We ran B3LYP on Hg3STe2 (I-4m2) (remark: doubtful: the k-mesh, or the interpolation on it, may be too coarse) and found that its calculated Eg is 0.35 eV.
When Sn2GeSiO8 (Cmmm, no. 65) is calculated with rigid-ion Morse (force field) (remark: without LO-TO splitting), the top zone-centre optical mode is 932 cm-1.
When B2 PtTi (Pm-3m, no. 221) is calculated with optB88-vdW, the calculated Eg is 0.00 eV.
When Mg3CdO4 (Pm-3m) is calculated with LAK, the volume per atom is 10.8 Å^3/atom.
We ran GGA-PBEsol on BiSrSbO6 (P312, no. 149) (at p = 15 GPa) and found that its volume per atom is 13.3 Å^3/atom.
When Zn5MnO6 (P3m1, no. 156) (uniaxial strain ε = +3% along [11-20]) is calculated with GGA-PBE, the average transverse strain is -1.112 %.
When Cu3Al (Pmmm) is calculated with WC, the calculated Eg is 0.00 eV.
When PbSi5N8 (R-3m, no. 166) is calculated with GGA-PBE, the calculated density is 5.673 g cm⁻³, the average nearest-neighbor distance is 1.870 Å, the lattice constant a is 5.691 Å, the unit-cell edge length c is 14.39 Å and the average distance from the Pb site to its 6 nearest neighbors is 2.152 Å.
We ran GGA-PBEsol on ReBa3H7 (P63/mmc, no. 194) and found that its calculated density is 5.131 g cm⁻³, its average nearest-neighbor distance is 2.105 Å, its lattice constant a is 5.740 Å, its unit-cell edge length c is 13.73 Å and its d_avg (Ba site to first-shell neighbours) is 2.788 Å.
We ran GGA-PBEsol on Au2CsI3 (Cmcm, no. 63) and found that its calculated Eg is 1.41 eV.
We ran GGA-PBE on Zr3Ti2N5 (C2/m) (-1.5% biaxial strain in the (100) plane) and found that its DOS within ~0.2 eV of EF is 0.395 states/eV per atom, its total energy per atom referenced to zero strain is 8.919 meV per atom and its average in-plane normal stress (+ tensile, − compressive) is -8.757 GPa.
When Ni2CN (P4/mmm, no. 123) is calculated with vdW-DF-C09 (remark: without LO-TO splitting), the top zone-centre optical mode is 266 cm-1.
As measured, unstrained LaSb5O12 (R-3m) has a = 7.271, c = 16.467 Å (single crystal, 295 K, single-crystal XRD). We ran GGA-PBEsol on LaSb5O12 (R-3m, no. 166) ((0001) in-plane biaxial strain of -1.2%) and found that its lattice constant a is 7.233 Å, its unit-cell edge length c is 16.64 Å, its calculated density is 6.211 g cm⁻³, its average nearest-neighbor distance is 2.020 Å, its smallest first-neighbour distance of oxygen is 1.980 Å and its longest O–neighbour distance in the first coordination sphere is 1.997 Å.
We ran MACE-MPA-0 (machine-learned potential) on Nb3CN2 (R32, no. 155) (remark: without LO-TO splitting) and found that its top zone-centre optical mode is 506 cm-1.
When AlInCuCr (P4mm, no. 99) is calculated with PET-OMat-S (machine-learned potential) (remark: not the ground state), the compression modulus is 97 GPa.
We ran GGA-PBEsol on TaZrPb2O6 (Fm-3m, no. 225) and found that its ΔEf is -2.34 eV/atom.
We ran r²SCAN on In2Ni3PBr (R3m, no. 160) ((0001) in-plane biaxial strain of -1%) and found that its DOS within ~0.2 eV of EF is 0.438 states/eV per atom.
We ran DFT-LDA on WPCl (P-6m2) and found that its second-order elastic constant C33 is 75.21 GPa and its second-order elastic constant C44 is 35.19 GPa.
When TiMgS3 (P4mm, no. 99) is calculated with vdW-DF-C09 (remark: doubtful), the electron band mass is 0.45 m₀.
When SrAl2ZrO6 (R32) is calculated with GGA-PBEsol, the calculated Eg is 3.39 eV.
We ran r²SCAN on In5N2P3 (Cm) and found that its volume per atom is 21.5 Å^3/atom.
When FeCrTe2 (P-3m1, no. 164) is calculated with AM05, the DOS within ~0.2 eV of EF is 0.496 states/eV per atom, the ⟨vF⟩ is 3.685 10⁵ m/s, the spin polarisation in the vicinity of the Fermi level is 61.44 % and the maximum spin magnetic moment on a single atom is 2.882 μ_B.
We ran r²SCAN on Nb3Ta2C2N3 (Amm2, no. 38) (+2% equibiaxial strain in (001), other strain components zero) and found that its average nearest-neighbor distance is 2.255 Å, its smallest first-neighbour distance of nitrogen is 2.215 Å and its longest N–neighbour distance in the first coordination sphere is 2.316 Å.
As measured, unstrained CsBr (CsCl structure, Pm-3m) has a transverse speed of sound of 1.393 km/s (polycrystal, derived from elastic constants and density, VRH average) and a Debye temperature of 136.6 K (300 K, from elastic constants, Hill average of single-crystal constants). As measured, unstrained CsBr (CsCl type, Pm-3m) has a longitudinal speed of sound of 2.491 km/s (single crystal, 286 K, Hill average of single-crystal constants, ultrasonic pulse). As measured, unstrained CsBr (Pm-3m) has a Poisson's ratio of 0.27. When CsBr (Pm-3m) (on the lattice of CsCl) is calculated with GGA-PBE, the ν (Hill average) is 0.291, the longitudinal wave velocity of the polycrystalline aggregate is 3.203 km s⁻¹, the transverse sound velocity vt of the polycrystalline aggregate is 1.737 km s⁻¹ and the Debye temperature from elastic wave velocities is 176.5 K.